First-principles data

With r²SCAN, we obtain for MnPdGe (P-62m, #189) a formation energy of -0.4 eV/atom.
With r²SCAN, we obtain for SrCu2Cd(CN)6 (P1, #1) a formation energy of 0.1 eV/atom.
Calculations on niobium(IV) oxychloride (NbOCl2) (C2, #5) with HSE yield a calculated band gap of 1.9 eV.
With a learned potential, at 300 K with vibrations, on a structure that the potential relaxed and DFT didn't, we obtain for LaCeTeF4 (P6_3mc, #186) a volume at 300 K with vibrations by a learned potential of 17.65 Å³ per atom.
Calculations on β-diarsenic tritelluride with HSE yield a calculated least direct gap of 0.59 eV. Experimentally, As2Te3 (C2/m) has a band gap of 1.0 eV (298 K).
Calculations on LaCu5P3 (Cmcm) with r²SCAN yield a magnetic moment of 0.0 μB/atom.
With r2SCAN+U, we obtain for ZnMnFeO4 (C2/c, #15) a density of 5.30 g/cm³ and an energy above competing phases of 7 meV/atom.
With r²SCAN, we obtain for lithium metaborate (LiBO2) (Pna2_1, #33) a volume of 7 Å³/atom. In experiments on LiBO2 (P21/c), the volume is 9.26 Å³/atom (diffraction).
With r²SCAN, we obtain for Ni4AlSi (P-6, #174) a volume of 11 Å³/atom.
Calculations on Ag2GeS3 (Cmc2_1, #36) with r2SCAN, at 0 K, by one route yield a spontaneous polarisation of 50.1 μC/cm².
With r2SCAN+U, we obtain for Al3CrO6 (R3, #146) a formation energy of -3.1 eV/atom.
With r²SCAN, we obtain for Gd2CO (I41/amd) a largest atomic moment of 6.93 μB, a magnetisation of 2.56 T, a size of the spin polarisation at Fermi level of 74 % and a lead of parallel spins over the best other order of 4.1 meV per magnetic atom.
Calculations on vacancy-ordered double perovskite rubidium hexachlorozirconate with G0W0@r2SCAN, before the exciton yield a calculated band gap by G0W0, before the exciton of 6.54 eV.
Calculations on KCoO2 (P3221) with r2SCAN+U yield a density of 3.49 g/cm³ and an energy above competing phases of 37 meV/atom. In the lab, KCoO2 (tetragonal, P4/nmm) shows a density of 3.65 g/cm³ (powder, directly measured, not X-ray density).
Calculations on Na2Pd(SeO4)2 (P-1) with r²SCAN yield a magnetic moment of 0.0 μB/atom.
Calculations on Li5Lu5Mg2O12 (I-4m2, #119) with r2SCANh yield a formation energy of -3.1 eV/atom.
With GGA-PBE, we obtain for TaW3Ni (P4/nmm) a magnetic moment of 0.0 μB/atom.
With HSE, we obtain for ThTaO4Cl (C2/m) a calculated band gap of 5.7 eV.
Calculations on SrCu6 (P-31m, #162) with r²SCAN yield a magnetic moment of 0.0 μB/atom.
Calculations on ScTiSi2 (Pmn2_1, #31) with r²SCAN yield a formation energy of -0.8 eV/atom.
With r²SCAN, we obtain for LiPO2F2 (P42mc) a magnetic moment of 0.0 μB/atom.
With PBE0, we obtain for ScO(OH) (Pmn21) a volume of 9 Å³/atom.
With r²SCAN, we obtain for Hg7F13 (I4/mmm, #139) a magnetic moment of 0.0 μB/atom.
With r²SCAN, we obtain for Ti4Ni3Pd (Amm2, #38) (remark: the magnetic order is undecided) a magnetic moment of 0.0 μB/atom.